Crystal & Space group & Case & Theory & Remark & Result & experiment \\
\hline
karrooite (MgTi2O5) & Cmcm & (001) surface, 10.1 Å film & r2SCAN+rVV10 & - & theoretical bandgap 2.62 eV & bulk MgTi2O5 (pseudobrookite, Cmcm): band gap = 3.4 eV \\
AgCrS2 & R3m & (11-20) surface, 5.2 Å film & DFT-PBEsol & - & vacuum work function 4.99 eV & - \\
A15 Zr3Sn & Pm-3n & neutral Sn vacancy, 32-atom cell & DFT-PBEsol & - & average outward relaxation of the first-neighbor shell around the defect -0.004 Å; maximum host-atom displacement Δr$_{max}$ 0.012 Å & - \\
wurtzite GaN & P63mc & (10-10) surface, 11.0 Å film & DFT (LDA) & doubtful: it includes the strain energy of another functional's geometry & surface energy σ 1.92 J m⁻² & - \\
rutile HfO2 & P42/mnm & neutral H interstitial, 24-atom cell, O-rich & DFT-r2SCAN & doubtful: it includes the strain energy of another functional's geometry & defect formation energy 2.83 eV & - \\
Ta$_2$HfC$_3$ & P2/m, no. 10 & neutral tantalum vacancy (V$_\text{Ta}$) (site 2 of 3), 24-atom simulation cell & DFT-PBE & - & N(E) within ~0.4 eV of E$_F$ 0.216 states/eV per atom & - \\
(1 1 0)-oriented IrO$_2$ surface & P4$_2$/mnm, no. 136 & slab thickness = 12.8 Å & DFT-PBE & - & N(E) within ~0.2 eV of E$_F$ 0.639 states/eV per atom & - \\
(1 1 1)-oriented Ru surface & Fm-3m, no. 225 & slab thickness = 4.3 Å & RPBE & doubtful: it includes the strain energy of another functional's geometry & surface energy σ 2.06 J m⁻² & - \\
BaSrF2Cl2 & Imma & (110) surface, 4.3 Å film & HSE06@PBE & - & EA 1.70 eV & - \\
(0 1 0)-oriented CuNiHf$_2$ surface & Amm2, no. 38 & slab thickness = 9.7 Å & DFT-PBEsol & - & surface energy σ 2.06 J m⁻² & - \\
GeSnSi$_4$N$_8$ & Pm, no. 6 & - & DFT-PBEsol & - & average nearest-neighbor distance around Si (CN = 4) 1.756 Å; average nearest-neighbor distance around Sn (CN = 4) 1.982 Å & - \\
ordered InTe$_{0.5}$Se$_{0.5}$ & R3m, no. 160 & isolated sheet, thickness 1 layer & PBE+D3(BJ) & doubtful & E$_{vac}$ − E$_{VBM}$ 5.28 eV & - \\
rock-salt TaC & Fm-3m & (001) surface, 4.4 Å film & WC & doubtful: it includes the strain energy of another functional's geometry & surface energy σ 1.97 J m⁻² & TaC (phase not stated): mean surface energy = 1.29 J/m² (1373 K) \\
HfWCGe & R3m & - & DFT (LDA) & - & N(E) within ~0.4 eV of E$_F$ 0.369 states/eV per atom & - \\
GaAl2As3 & Immm & (001) surface, 16.8 Å film & SevenNet-0 (machine-learned potential) & - & surface energy σ 0.40 J m⁻² & - \\
t-Te & - & - & DFT-PBEsol & - & V/N 33.1 Å³ per atom & volume = 33.77 Å³/atom (diffraction) \\